TaNbAs2O10 [Pm]
functional: PET-OMat-S+D3(BJ) (machine-learned potential)
remark: without LO-TO splitting
top zone-centre optical mode: 860 cm^-1

LaTaO4 [P-4m2]
functional: DFT-PBE
remark: without LO-TO splitting
top zone-centre optical mode: 626 cm^-1
observed: LaTaO4 (P21/c): highest zone-centre phonon = 832 cm⁻¹ (polycrystal, 97.5% dense, infrared reflectivity fit)

TaVC [P-3m1]
functional: MACE-MPA-0 (machine-learned potential)
remark: without LO-TO splitting
top zone-centre optical mode: 557 cm^-1

NaTl-type LiCd [Fd-3m]
functional: WC
remark: without LO-TO splitting
top zone-centre optical mode: 359 cm^-1

HgZnSTe [R3m], at 6 GPa
functional: DFT (LDA)
remark: without LO-TO splitting
top zone-centre optical mode: 364 cm^-1

Hf2ZrS6 [P-3m1], +0.75% uniaxial strain along [1-100]
functional: PBE+D3(BJ)
remark: without LO-TO splitting
top zone-centre optical mode: 345 cm^-1

Ir3Cu3Al2 [R-3m]
functional: PET-OMat-S (machine-learned potential)
remark: without LO-TO splitting
top zone-centre optical mode: 318 cm^-1

AlN [F-43m], -1% biaxial strain in the (111) plane
functional: PBE+D3(BJ)-ATM
remark: without LO-TO splitting
top zone-centre optical mode: 671 cm^-1
observed: AlN (F-43m): highest zone-centre phonon = 646 cm⁻¹ (film, infrared spectroscopic ellipsometry)

L10 NiFe
functional: SevenNet-0 (machine-learned potential)
remark: without LO-TO splitting
top zone-centre optical mode: 284 cm^-1

Nb2AgCu [P4mm]
functional: DFT-PBEsol
remark: without LO-TO splitting
top zone-centre optical mode: 201 cm^-1

PbSi2C3 [Imm2], +0.8% uniaxial strain along [010]
functional: DFT-PBE
remark: without LO-TO splitting
top zone-centre optical mode: 810 cm^-1

Hf3SnS8 [I-42m]
functional: PET-OMAD-S (machine-learned potential)
remark: without LO-TO splitting
top zone-centre optical mode: 398 cm^-1

Hf3Ta3C4 [P3m1]
functional: MACE-MPA-0 (machine-learned potential)
remark: without LO-TO splitting
top zone-centre optical mode: 598 cm^-1

C [Fd-3m]
functional: DFT (LDA)
remark: without LO-TO splitting
top zone-centre optical mode: 1324 cm^-1
observed: highest zone-centre phonon = 1332 cm⁻¹ (diamond, single crystal, Raman)

Pb2ZrHfO6 [Cm]
functional: DFT-PBE
remark: without LO-TO splitting
top zone-centre optical mode: 696 cm^-1

rock-salt VN [Fm-3m]
functional: DFT-r2SCAN
remark: without LO-TO splitting
top zone-centre optical mode: 379 cm^-1

SiC [P6_3/mmc], +2% uniaxial strain along [11-20]
functional: DFT (LDA)
remark: without LO-TO splitting
top zone-centre optical mode: 770 cm^-1
observed: unstrained SiC (3C (zinc blende), F-43m): highest zone-centre phonon = 797.5 cm⁻¹ (292 K, FTIR reflectance)

SiSn [Pmma], -3% uniaxial strain along [010]
functional: DFT-r2SCAN
remark: without LO-TO splitting
top zone-centre optical mode: 410 cm^-1

InBSb2 [P-4m2], +1% biaxial strain in the (001) plane
functional: DFT-PBE
remark: without LO-TO splitting
top zone-centre optical mode: 464 cm^-1

BaCaTi2O6 [Pmm2]
functional: DFT-PBE
remark: without LO-TO splitting
top zone-centre optical mode: 711 cm^-1

WMoN2 [P6_3/mmc]
functional: PET-OMat-S (machine-learned potential)
remark: without LO-TO splitting
top zone-centre optical mode: 631 cm^-1

La2I3Br3 [P-6]
functional: DFT-PBEsol
remark: without LO-TO splitting
top zone-centre optical mode: 145 cm^-1

SrIn2P2 [P6_3/mmc]
functional: DFT-r2SCAN
remark: without LO-TO splitting
top zone-centre optical mode: 286 cm^-1

AsPO5 [Cc]
functional: DFT-PBE
remark: without LO-TO splitting
top zone-centre optical mode: 1307 cm^-1

MgIn3 [P4/mmm], started as P4/mmm
functional: SevenNet-l3i5 (machine-learned potential)
remark: without LO-TO splitting
top zone-centre optical mode: 149 cm^-1

orthorhombic GeS [Pnma], +3.6% biaxial strain in the (100) plane
functional: rev-vdW-DF2
remark: without LO-TO splitting
top zone-centre optical mode: 321 cm^-1

C15 Au2Pb, +2% biaxial strain in the (001) plane
functional: DFT-r2SCAN
remark: without LO-TO splitting
top zone-centre optical mode: 169 cm^-1

WSSe, isolated sheet, -0.8% biaxial strain in its plane
functional: Stillinger-Weber (force field)
remark: without LO-TO splitting
top zone-centre optical mode: 482 cm^-1

Ni2AlSe2 [I4/mmm]
functional: DFT-PBE
remark: without LO-TO splitting
top zone-centre optical mode: 222 cm^-1

HfN [P6_3/mmc]
functional: MACE-MPA-0 (machine-learned potential)
remark: without LO-TO splitting
top zone-centre optical mode: 334 cm^-1

NbSiC2 [P3m1]
functional: PET-MAD-S 1.6 (machine-learned potential)
remark: without LO-TO splitting
top zone-centre optical mode: 826 cm^-1

Co2NiSi6 [I4/mmm], -1.2% biaxial strain in the (001) plane
functional: DFT-PBE
remark: without LO-TO splitting
top zone-centre optical mode: 392 cm^-1